First-principles data

| compound | symmetry | case | functional | remark | result | expt. |
|---|---|---|---|---|---|---|
| NbTa$_{2}$Si$_{3}$C$_{6}$ | P3m1 | - | DFT (PBE) | - | density 6.819 g cm⁻³; ⟨d$_{NN}$⟩ 1.969 Å; cell parameter a 3.232 Å; lattice parameter c 16.45 Å; mean distance d$_{avg}$ of the 4 nearest atoms from the Nb site 2.074 Å | - |
| BaEuRu4Al6 | P6/mmm | - | DFT (PBEsol) | - | formation enthalpy -0.34 eV per atom | - |
| AlPtCoTi | Pmmm | - | DFT (PBE) | - | atomic volume 14.1 A^3/atom | - |
| aluminum tantalate | P$\bar{4}$m2 | at 4 GPa | PET-OMat-S+D3(BJ) (machine-learned potential) | - | atomic volume 9.7 A^3/atom | AlTaO4 (C2/m) at ambient pressure: volume 11.73 Å³/atom (diffraction) |
| CuBrCl | - | sheet | DFT (PBEsol) | - | electron work function 6.13 eV | - |
| NiPdPt$_{2}$Fe$_{2}$ | Cm | +2.4% uniaxial strain along [100] | DFT (PBE) | - | average DOS within approximately ±0.2 eV of the Fermi level 0.841 states/eV per atom; spin polarisation near the Fermi level -53.26 %; largest single-site spin moment (m$_{max}$) 2.966 μ_B | - |
| Ta$_{2}$K$_{2}$P$_{3}$Cl$_{3}$ | Amm2 | - | DFT (PBE) | - | theoretical band-gap energy 0.00 eV | - |
| Li2F | P-3m1 | -0.8% uniaxial strain along [11-20] | DFT (PBEsol) | - | cell parameter a 2.853 Å; lattice parameter c 5.020 Å; density 1.552 g cm⁻³; ⟨d$_{NN}$⟩ 2.010 Å; min. Li–1NN distance 2.010 Å; longest Li bond length in the first coordination shell 2.024 Å | - |
| ZnTlGaO4 | R3m | - | HSE03 | - | theoretical band-gap energy 1.55 eV | - |
| MoWS$_{3}$Se | P3m1 | -4.5% biaxial strain in the (0001) plane, other dimensions held | GLLB-SC | - | theoretical band-gap energy 1.17 eV | - |
| HfNbO4 | I-4m2 | - | r2SCAN meta-GGA | doubtful: it includes the strain energy of another functional's geometry | formation enthalpy -3.26 eV per atom | - |
| LaYNb2O8 | C2 | +4.5% biaxial strain in the (010) plane | MACE-MPA-0 (machine-learned potential) | - | atomic volume 14.3 A^3/atom | - |
| Ga$_{2}$Au$_{2}$SSe$_{3}$ | P3m1 | - | PBE+D3(BJ) | - | formation enthalpy -0.08 eV per atom | - |
| Nb5CN4 | R-3m | - | r2SCAN meta-GGA | - | atomic volume 10.9 A^3/atom | - |
| Al$_{2}$PtRh | P4/mmm | - | DFT (PBEsol) | - | lowest optical phonon frequency at Γ (imaginary shown as negative) 104.9 cm⁻¹ | - |
| AlBNP | P3m1 | - | DFT (PBE) | without LO-TO splitting | highest Γ-point phonon frequency 826 cm⁻¹ | - |
| CuAgO | Cmme | - | PBE+D3 | without LO-TO splitting | highest Γ-point phonon frequency 647 cm⁻¹ | - |
| GaSc$_{2}$Y$_{3}$N$_{6}$ | P3m1 | - | PET-OMat-S (machine-learned potential) | - | atomic volume 12.8 A^3/atom | - |
| shandite Sn$_{2}$Co$_{3}$S$_{2}$ | - | - | DFT (PBE) | - | cell parameter a 5.388 Å; lattice parameter c 13.17 Å; density 7.198 g cm⁻³; ⟨d$_{NN}$⟩ 2.316 Å; min. Sn–1NN distance 2.690 Å; longest Sn bond length in the first coordination shell 2.882 Å | a = 5.361, c = 13.136 Å (rhombohedral, 123 K), density 7.29 g/cm³ (rhombohedral, 123 K, calculated from X-ray cell) |
| MoHfLi$_{2}$O$_{6}$ | R3 | -1.5% uniaxial strain along [0001] | DFT (PBEsol) | - | average strain perpendicular to the loading direction 0.453 % | - |
| Pt$_{8}$Co$_{5}$Fe$_{3}$ | Amm2 | - | r2SCAN meta-GGA | doubtful: it includes the strain energy of another functional's geometry | formation enthalpy -0.22 eV per atom | - |
| cubic perovskite rubidium lead iodide | - | - | GW (G₀W₀@PBE) | - | theoretical band-gap energy 1.93 eV | - |
| HgZn5S6 | P3m1 | - | Stillinger-Weber (force field) | - | lowest optical phonon frequency at Γ (imaginary shown as negative) 32.73 cm⁻¹ | - |
| chalcopyrite cadmium tin arsenide | I$\bar{4}$2d | - | DFT (PBEsol) | without LO-TO splitting | highest Γ-point phonon frequency 223 cm⁻¹ | - |
| gamma-HAlO$_{2}$ | Cmc2$_{1}$ | +1.6% biaxial strain in the (010) plane | PBE+D3(BJ) | - | lowest optical phonon frequency at Γ (imaginary shown as negative) 226.9 cm⁻¹; orientationally averaged electronic relative permittivity ε$_{r}$,∞ 2.920; mean long-wavelength refractive index 1.709 | unstrained HAlO2 (Cmc21): refractive index 1.646 (at 589 nm, least principal value, optical mineralogy) |
| W$_{2}$RbO$_{6}$ | Fd$\bar{3}$m | -0.8% biaxial strain in the (001) plane | DFT-LDA | - | strain-induced change in total energy 1.848 meV atom⁻¹; average of the two in-plane principal stresses (tension taken as positive) -1.994 GPa | - |
| HgPb$_{2}$S$_{2}$Se | P3m1 | - | PET-MAD-S 1.6 (machine-learned potential) | without LO-TO splitting | highest Γ-point phonon frequency 223 cm⁻¹ | - |
| Al$_{8}$GaRu$_{3}$Eu$_{3}$ | P4/mmm | - | PBE+U | - | formation enthalpy -0.35 eV per atom | - |
| CrSbO2F2 | C2/c | - | PBE+U | - | net magnetic moment μ 0.00 μ_B/atom | - |
| defect chalcopyrite CdIn2Te4 | I-4 | - | AM05 | - | theoretical lowest direct band-gap energy E$_{dir}$ 0.863 eV | smallest direct gap 1.25 eV |
| Li4NCl | R-3m | -3% biaxial strain in the (0001) plane, other dimensions held | DFT (PBEsol) | without LO-TO splitting | highest Γ-point phonon frequency 637 cm⁻¹ | - |
| zirconia | Pbca | - | DFT (PBE) | - | density 5.019 g cm⁻³; ⟨d$_{NN}$⟩ 2.068 Å; cell parameter a 5.597 Å; lattice parameter b 10.01 Å; lattice parameter c 5.820 Å; mean distance d$_{avg}$ of the 6 nearest atoms from the Zr site 2.116 Å | ZrO2 (phase not stated): density 5.76 g/cm³ |